PBE predicts that tetragonal IrCuAl$_{2}$(110) (space group P4/mmm) (film 12.6 angstroms in thickness) (remark: doubtful: it includes the strain energy of another functional's geometry) has a surface energy γ of 1.48 J/m².

PBE gives the point defect S$_{P}^{0}$ in monoclinic nickel phosphorus trisulfide (NiPS$_{3}$) (space group C2/m) (supercell size: 30 atoms) (remark: doubtful) a net spin magnetization integrated over the cell of 0.145 μB and a maximum atom-resolved spin moment of 1.014 μB.

r2SCAN predicts that monoclinic Cd$_{3}$ZnTe$_{4}$(010) (space group Cm) (film 9.0 angstroms in thickness) (remark: doubtful: it includes the strain energy of another functional's geometry) has a surface energy γ of 0.22 J/m².

SevenNet-0+D3(BJ) (machine-learned potential) predicts that the (11-20) surface of anti-CdCl2-type Cs2O (space group R-3m) (18.6 Å film) has a surface energy γ of 0.30 J/m².

PBEsol gives trigonal InAl$_{2}$Sb$_{3}$(11-20) (space group P3m1) (film 6.7 angstroms in thickness) (remark: doubtful: the gap is so narrow that the bands may be crossed or inverted) a calculated min. direct gap of 0.298 eV.

PET-MAD-S 1.6 (machine-learned potential) gives monoclinic BaSeS (space group Cc) an average volume per atom of 31.8 Å^3/atom.

r2SCAN gives the point defect Vac$_{Li}^{0}$ in cubic Li$_{2}$CdPd (space group Fm-3m) (supercell size: 32 atoms) an average displacement of first-nearest-neighbor atoms away from the defect site of -0.198 Å and a maximum host-atom displacement of 0.447 Å.

PBEsol predicts that trigonal GaAl$_{2}$Sb$_{3}$(11-20) (space group P3m1) (film 8.8 angstroms in thickness) has a valence band maximum below the vacuum level of 4.66 eV.

PBE+D3(BJ) gives a sheet of 1T-HfS2 (space group P-3m1) (1 layer) a calculated min. direct gap of 2.059 eV.

BLYP gives rhombohedral GeSiCSn(11-20) (space group R3m) (film 7.5 angstroms in thickness) an electron affinity of 3.93 eV.

vdW-DF-cx gives ScBi2AlO6 (space group R3) a calculated largest energy gap near the Fermi level of 2.978 eV and a calculated energy gap between occupied and unoccupied states of 2.978 eV.

r2SCAN gives RuIrPtNiAl4 (space group Pmmm) a near-Fermi-level density of states (DOS, window half-width ≈ 0.4 eV) of 0.296 states/eV per atom.

PBEsol gives W2Co2CSe (space group Pmn21) an average volume per atom of 11.8 Å^3/atom.

r²SCAN+D4 gives a (100) slab of tetragonal lanthanum copper oxysulfide (LaCuOS) (space group P4/nmm) (film 8.0 angstroms in thickness) a valence band maximum below the vacuum level of 4.06 eV.

SevenNet-l3i5 (machine-learned potential) gives Au2Ag3Pd3In2 (space group Pm) an average volume per atom of 18.1 Å^3/atom.

PBEsol gives tetragonal molybdenum dioxide an average volume per atom of 11.3 Å^3/atom. As measured, it has a volume of 11.02 Å³/atom (diffraction).

PBEsol gives NiFe (space group P4mm) a near-Fermi-level density of states (DOS, window half-width ≈ 0.4 eV) of 0.914 states/eV per atom, a DOS spin polarization near E$_{F}$ of -37.44 % and a maximum atom-resolved spin moment of 2.662 μB. As measured, Fe0.5Ni0.5 (alloy, Fm-3m) has an ordered moment of 2.54 μB (single crystal, for Fe, 300 K, disordered, neutron scattering).

PBEsol predicts that beta′-CuZn (remark: doubtful: it includes the strain energy of another functional's geometry) has an E$_{f}$ of -0.09 eV/atom. As measured, it has a formation enthalpy of -23.9 kJ/mol.

PBEsol predicts that the point defect Te$_{Se}^{0}$ in a sheet of GeSb$_{2}$SeTe$_{3}$ (supercell size: 28 atoms) (remark: doubtful) has an electron affinity of 4.12 eV.

PBEsol predicts that the point defect Cl$_{N}$ (next to 5 Hf and 1 Zr) in tetragonal HfZrN$_{2}$ (space group P4/nmm) (substituted fraction x = 1/16) has a near-Fermi-level density of states (DOS, window half-width ≈ 0.4 eV) of 0.340 states/eV per atom.

PBE+D4 predicts that dhcp copper(0001) (film 4.2 angstroms in thickness) has a near-Fermi-level density of states (DOS, window half-width ≈ 0.2 eV) of 0.347 states/eV per atom.

LDA gives a (001) film of CuNi3Sn2 (about 13 Å thick ({001} on the underlying tetragonal axes), with Si for the outermost Sn) a work function Φ of 4.56 eV.

WC predicts that a (010) slab of monoclinic nickel trialuminide (NiAl$_{3}$) (space group C2/m) (film 6.9 angstroms in thickness) has a near-Fermi-level density of states (DOS, window half-width ≈ 0.2 eV) of 0.474 states/eV per atom.

PBEsol predicts that cubic CsBa$_{3}$ (space group Fm-3m) has a near-Fermi-level density of states (DOS, window half-width ≈ 0.4 eV) of 1.637 states/eV per atom, a Hill shear modulus of 2.60 GPa, a Young's modulus E in the Hill approximation of 6.85 GPa, a ΔE$_{mix}$ vs. Im-3m Ba and Im-3m Cs of 160.8 meV/atom and a ν$_{H}$ of 0.320.

r2SCAN predicts that a (001) slab of calcium chloride (CaCl$_{2}$) (around 10 angstroms thick, outermost calcium swapped out for barium) has a valence band maximum below the vacuum level of 5.64 eV.

MEAM (force field) gives monoclinic Pd$_{2}$Ni$_{3}$ (space group C2/m) a Hill shear modulus of 64.55 GPa, a Young's modulus E in the Hill approximation of 173.7 GPa, a ν$_{H}$ of 0.345, an aggregate compressional wave velocity V$_{P}$ of 5.177 km/s, a transverse elastic wave velocity in the polycrystal of 2.518 km/s and a Debye temperature (elastic) of 361.1 K.

PBEsol predicts that zinc blende indium nitride(110) (film 14.1 angstroms in thickness) has an electron affinity of 4.94 eV. Experiment gives InN (P63mc) an electron affinity of 5.8 eV (approximate).

PBEsol gives monoclinic TiW$_{4}$(100) (space group C2/m) (film 12.8 angstroms in thickness) a work function Φ of 4.50 eV.

LDA gives a 2D form of monoclinic Sn$_{2}$SSe$_{3}$ (space group Cm) (2 monolayers) (remark: doubtful) a valence band maximum below the vacuum level of 6.16 eV.

PBEsol predicts that the point defect Au$_{Pd}$ (site 1 of 3) in monoclinic Ti$_{5}$Pd$_{3}$Si$_{8}$ (space group Pm) (substituted fraction x = 1/6) has an a-axis length of 6.412 Å, a b lattice parameter of 3.697 Å, a c-axis length of 9.850 Å, an average distance from the impurity site to the 7 nearest atoms of 2.651 Å and a change in cell volume per atom of 0.945 %.

LAK gives a (010) slab of monoclinic magnesium metavanadate (MgV$_{2}$O$_{6}$) (space group C2/m) (film 5.2 angstroms in thickness) a valence band maximum below the vacuum level of 8.04 eV.

LDA predicts that HfZr3S8 (space group C222) has an average volume per atom of 22.0 Å^3/atom.